Simulation summary

GGA-PBEsol gives a (11-20) slab of Mg2STe in P3m1 (8.6 Å film) an ionization potential of 5.82 eV.
RPBE predicts that tellurium-site bismuth (Bi(Te)) in a sheet of HfSTe (25% Bi) has a density of states within about 0.4 eV of the Fermi level of 0.312 states/eV per atom.
r²SCAN gives the nickel copper antimonide NiCuSb2 in P-3m1 a volume of 18.3 Å³ per atom. As measured, NiCuSb2 (P-3m1) has a volume of 18.26 Å³/atom (diffraction).
PW91 predicts that a neutral gallium monovacancy (V(Ga)) in GaAl2PAs2 in P3m1 (24-atom cell, from the pure elements) (remark: doubtful: it includes the strain energy of another functional's geometry) has a formation energy of 2.92 eV.
optB88-vdW gives intermetallic Fe7Co5Ni2 in Cmmm (remark: doubtful: it includes the strain energy of another functional's geometry) a formation energy of 0.01 eV per atom.
WC predicts that the strontium calcium copper oxide SrCaCu2O4 in I4/mmm has a density of states within about 0.4 eV of the Fermi level of 0.200 states/eV per atom.
GGA-PBEsol gives a neutral Y-on-Sc antisite (site 1 of 3) in YScN2 in Cm (36-atom cell) a mean outward shift of the defect site's first shell of neighbours of 0.060 Å and a largest shift of a host atom of 0.076 Å.
PBE0 gives oxygen-site nitrogen (N(O)) (next to 1 Ti and 1 Zr) in barium zirconium titanium oxide Ba2ZrTiO6 in P4mm (16.7% N) a calculated gap between filled and empty levels of 1.917 eV, a net spin moment of the cell of 1 μB and a largest spin moment on one atom of 0.640 μB.
HSE06@PBE predicts that a (001) slab of rocksalt calcium selenide in Fm-3m (5.9 Å film) has an electron affinity of 1.91 eV. Measurements on CaSe (Fm-3m) find an electron affinity of 2.32 eV (temperature dependence of conductivity and thermionic emission).
r²SCAN+rVV10 gives a neutral chromium monovacancy (V(Cr)) in chromium titanium hafnium nitride CrTiHfN3 in Imm2 (30-atom cell) a density of states within about 0.4 eV of the Fermi level of 0.287 states/eV per atom, a spin polarisation near the Fermi level of -11.42 %, a net spin moment of the cell of 8.805 μB and a largest spin moment on one atom of 2.330 μB.
LDA (VWN) gives a freestanding sheet of orthorhombic thallium fluoride in Pbcm (3 layers) a calculated smallest direct gap of 3.005 eV.
GGA-PBEsol gives a (0001) slab of HfC (hafnium carbide) in P63/mmc (11.6 Å film) a calculated smallest direct gap of 0.380 eV.
r²SCAN gives a freestanding sheet of ZrS2 (zirconium disulfide) (under -0.75% of biaxial strain in its plane) an electron affinity of 5.31 eV.
SevenNet-l3i5 (machine-learned potential) predicts that rutile magnesium fluoride in P42/mnm has a volume of 11.3 Å³ per atom. Measurements on MgF2 (P42/mnm) find a volume of 10.87 Å³/atom (diffraction).
MACE-MPA-0 (machine-learned potential) predicts that intermetallic Fe2CoNi in P4/mmm has a volume of 11.5 Å³ per atom.
r²SCAN predicts that SnGe2Si in I212121 has a volume of 24.8 Å³ per atom.